According to GW (G0W0 from PBE), rock salt strontium monoxide (-3% biaxial strain in the (001) plane) has a calculated band gap of 4.8 eV. When unstrained SrO (Fm-3m) is measured, the band gap is 5.8 eV.
At the GGA-PBEsol level, orthorhombic AlCu3 (space group Pmmm) (on the lattice of NiCu3) shows an intrinsic resistivity at 300 K of 3 micro-ohm cm.
At the WC level, tetragonal ScAlN2 (space group P4/mmm) (+1.2% uniaxial strain along [110]) shows an electron band mass of 0.22 mₑ.
At the r²SCAN level, cubic Laves phase HfZn2 shows an electronic DOS in a window of about ±0.2 eV centered on the Fermi energy of 1.050 states/eV per atom.
At the GGA-PBEsol level, hexagonal Ti2CGa (space group P63/mmc) (on the lattice of Ti2CSn) shows a phonon-limited basal-plane resistivity at 300 K of 12.10 micro-ohm cm, a phonon-induced electrical resistivity in the c direction at 300 K of 58.04 micro-ohm cm, a λe-ph of 0.180 and an electron mean free path at 300 K of 11.36 nm.
At the GGA-PBEsol level, half-Heusler LiInSn shows a unit cell dimension a of 6.681 Å, a volumetric mass density of 5.357 g cm⁻³ and an average nearest-neighbor distance ⟨dNN⟩ of 2.893 Å. In experiments on LiInSn (F-43m), a = 6.676 Å (diffraction).
According to GGA-PBE, B2 MgAu (space group Pm-3m) has an electronic DOS in a window of about ±0.2 eV centered on the Fermi energy of 0.280 states/eV per atom and a mean carrier speed at the Fermi energy of 12.98 10⁵ m/s.
According to GGA-PBEsol, hexagonal WHfN2 (space group P-6m2) has a volumetric mass density of 15.02 g cm⁻³, an average nearest-neighbor distance ⟨dNN⟩ of 2.189 Å, a unit cell dimension a of 2.918 Å, a length of lattice vector c of 5.849 Å and an average of the 6 shortest interatomic distances from the Hf site of 2.322 Å.
According to revPBE, tetragonal NbSiC2 (space group P-4m2) has an electronic DOS in a window of about ±0.2 eV centered on the Fermi energy of 0.668 states/eV per atom and a mean carrier speed at the Fermi energy of 3.327 10⁵ m/s.
At the MACE-MPA-0 (machine-learned potential) level, rock salt titanium(IV) carbide (space group Fm-3m) (+2.25% shear strain between [110] and [001]) (remark: without LO-TO splitting) shows a highest optical phonon frequency at Γ of 461 1/cm.
According to PBEsol+D3(BJ), fluorite CdF2 (space group Fm-3m) has a calculated smallest direct gap of 3.405 eV. Experimentally, CdF2 (Fm-3m) has a smallest direct gap of 8.4 eV.
At the r²SCAN level, alpha-magnesium dihydride (space group P42/mnm) shows an atomic volume of 10 Å³/atom. Experimentally, it has a volume of 10.27 Å³/atom (diffraction).
At the PET-OMAD-S (machine-learned potential) level, cubic Ca4SO3 (space group Pm-3m) (remark: doubtful: the cell and its end members may not have kept one structure) shows an energy of mixing ΔE_mix (reference states: CaS and CaO, both in space group Fm-3m) of 248.2 meV per atom.
According to GGA-PBEsol, C15 yttrium dialuminide has a λe-ph of 0.406 and an electron mean free path at 300 K of 6.204 nm.
At the GLLB-SC level, rutile tin(IV) oxide (space group P42/mnm) (at 1.5 GPa) shows an electron band mass of 0.25 mₑ. Experiment gives SnO2 (P42/mnm) at ambient pressure an electron mass of 0.3 m_e (density-of-states).
According to PET-OMat-S (machine-learned potential), indium monophosphide (-0.75% uniaxial strain along [001]) has an atomic volume of 26 Å³/atom. When unstrained InP (F-43m) is measured, the volume is 25.03 Å³/atom (diffraction).